First-principles data

HSE06@PBE run on AgP2BiSe6 (R-3, rhombohedral), two-dimensional (2D) nanosheet, 1 layer thick finished: theoretical smallest direct gap = 2.467 eV; vs experiment: AgP2BiSe6 (R-3): smallest direct gap = 1.67 eV (at 20 K, by thermoreflectance, on a thin flake)
HSE06 hybrid DFT run on RbAgS3, film with its surfaces parallel to the (001) planes, roughly 10 angstroms thick, using the ordered phase's crystallographic axes, outermost sulfur atoms replaced by selenium finished: theoretical smallest direct gap = 2.334 eV
HSE06 hybrid DFT run on Pb4SSe3(010) slab (C2/m, monoclinic), 8.6 Å thick film finished: theoretical smallest direct gap = 1.853 eV
HSE06 hybrid DFT run on Sr2Sn3O8 (C2/m) finished: theoretical smallest direct gap = 4.531 eV